DFT results

We ran a calculation of effective masses (r²SCAN on HSE06's structure, without spin-orbit coupling) on Na2GeTeO6 in R3, #146 and found that its avg. m_h* is 17.09 m_0, its conduction-band density of states effective mass is 0.46 m_0, its smallest principal value of the conduction-band effective mass tensor is 0.40 m_0, its maximum directional electron effective mass is 0.66 m_0, its interband spacing to the next-higher band at the electron band edge is 3.32 eV and its hole DOS mass is 28.29 m_0.
We ran r²SCAN on YPt2Al2 in I4/mmm, #139 and found that its formation energy is -1.21 eV/atom.
When ThTc2 in P63/mmc, #194 is calculated with GGA-PBEsol, the crystallographic density D_x is 12.63 g/cm³ and the total DOS at the Fermi energy is 0.81 per eV per atom.
We ran r²SCAN on Li3PdH3 in P4/nmm, #129 and found that its crystallographic density D_x is 3.29 g/cm³, its energy relative to the most stable decomposition products is 7 meV/atom, its cohesion energy is 2.72 eV/atom and its total DOS at the Fermi energy is 0.05 per eV per atom.
When NaAuTe in Cmme, #67 is calculated with r²SCAN, the formation energy is -0.60 eV/atom.
We ran r²SCAN+rVV10 on Ag2GaAl2 in I4/mmm, #139 and found that its formation energy is 0.03 eV/atom.
We ran r²SCAN on ScNi4Be8 in I4/mmm, #139 and found that its calculated bandgap is 0.00 eV.
We ran r²SCAN+rVV10, for the best-conducting or the mean polarisation on HgNbS2 in Pmc21 and found that its energy of the first plasmon for the polarisation of highest conductivity or averaged over polarisations is 1.90 eV.
When demicheleite-(Cl) (bismuth sulfide chloride) is calculated with r²SCAN+rVV10, the formation energy is -0.83 eV/atom. In experiments on it, the formation enthalpy is -207.5 kJ/mol (powder, 298 K, decomposition pressure measurements).
We ran r²SCAN on Mg3NiPt2Sn3 in Imm2, #44 and found that its formation energy is -0.57 eV/atom.
We ran HSE06, on the structure from r²SCAN, of the electrons alone, at long wavelengths on Ag2Mo3O9(SeO3) in P21/c, #14 and found that its optical birefringence from the HSE06 hybrid functional is 0.205 and its HSE06 refractive index is 2.089.
When IrPS in P213, #198 (temperature: 300) is calculated with Boltzmann equation in r²SCAN, the r2SCAN direction-averaged lattice thermal conductivity κ_L at 300 K is 51.8 W m-1 K-1.
We ran Boltzmann equation in PET-MAD, on a structure that the potential relaxed and DFT didn't on K2SrMgI6 in Cmc21 (temperature: 300) and found that its coherence fraction κ_C/κ_L at 300 K (MLIP, BTE) is 43 %, its fraction of the scattering of heat-carrying phonons arising from four-phonon (4ph) processes at 300 K in a Boltzmann transport calculation with a machine learning interatomic potential (MLIP) is 13 % and its Λ_50 at 300 K (phonon BTE, MLIP) is 7.3 nm.
When cadmium metaniobate in P-3, #147 is calculated with HSE06, the static dielectric constant ε_0 is 23.2.
We ran BEEF-vdW against the same mixture on VSiB in Cmcm, #63 (compare: mixture) and found that its reaction energy for formation from competing phases with the BEEF-vdW functional is 17 meV/atom.
When barium disulfide in C2/c, #15 is calculated with HSE06, the calculated bandgap is 2.74 eV. Experimentally, BaS2 (C2/c) has a band gap of 2.7 eV (film, 295 K, optical transmission).